First-principles data

Ge3S2Te4 [P3m1]; N12-SX; theoretical band-gap energy 0.00 eV
GaSeBr7 [Pc], [100] axis strained by +2%, remaining dimensions unchanged; GW (G₀W₀@PBEsol); theoretical band-gap energy 3.76 eV
SiC [P3m1], +2% uniaxial strain along [1-100]; EV93; theoretical band-gap energy 1.80 eV; vs measured: unstrained SiC (phase not stated): band gap 3.26 eV
BaGe4O9 [P321], (11-20)-plane biaxial strain: -1.6%; hybrid DFT (HSE06); theoretical band-gap energy 5.28 eV
ZrSiS [P4/nmm]; vdW-DF; theoretical band-gap energy 0.00 eV; vs measured: band gap 0 eV (tetragonal layered, metallic, no gap)
Hf2TiSe4Te2 [C2/m]; DFT (LDA); theoretical band-gap energy 0.00 eV
MgCuPI [Pmm2]; DFT-PBEsol; theoretical band-gap energy 0.00 eV
Pb3Hg2S5 [I4/mmm]; HISS+SOC; theoretical band-gap energy 0.81 eV
SnMo3Se2Te6 [P3m1]; hybrid DFT (HSE06); theoretical band-gap energy 0.00 eV
Ta3MnIr4 [Cmmm]; PBEsol+DMFT; theoretical band-gap energy 0.00 eV
ordered GeS0.25Se0.75 [Pm], uniaxially strained by -1% along [010]; r2SCAN+rVV10; theoretical band-gap energy 1.06 eV; vs measured: GeS0.25Se0.75 (alloy, Pnma): band gap 1.27 eV (nanostructure, diffuse reflectance)
RbPbP [P6_3mc], at the lattice parameters of RbPbAs; PBEsol+D3(BJ); theoretical band-gap energy 0.45 eV